Simulation summary

Compound  Space group  Functional  Volume per atom [Å3/atom]  measured
Y3RhO6  R-3  DFT-r2SCAN  13.7  -
hexagonal RbTe  P6₃/mmc, hexagonal  DFT-r2SCAN  46.4  -
CdBeTe2  I-42d  r²SCAN+rVV10  27.8  -
hexagonal ordered Cr₂Ga₀.₅Al₀.₅C  P6̄m2, hexagonal  DFT-r2SCAN  11.3  -
tetragonal HgAg₂O₂  P4₃2₁2, tetragonal  DFT-r2SCAN  16.2  volume 16.05 Å³/atom (diffraction)
orthorhombic RhMoTi₃  Cmcm, orthorhombic  DFT-r2SCAN  15.5  -
orthorhombic Co₃Y₂  Cmce, orthorhombic  r²SCAN+rVV10  17.9  -
defect chalcopyrite cadmium indium telluride  -  HSEsol  34.6  volume 34.10 Å³/atom (diffraction)
1T-HfSe2  P-3m1  rev-vdW-DF2  24.9  -
cubic Ag₃PtY₄  Im3̄m, cubic  DFT-r2SCAN  22.9  -
monoclinic Cu₄Ba₃As₄  C2/m, monoclinic  DFT-r2SCAN  24.1  -
trigonal HfSeS  P3m1, trigonal  r²SCAN+D4  24.2  -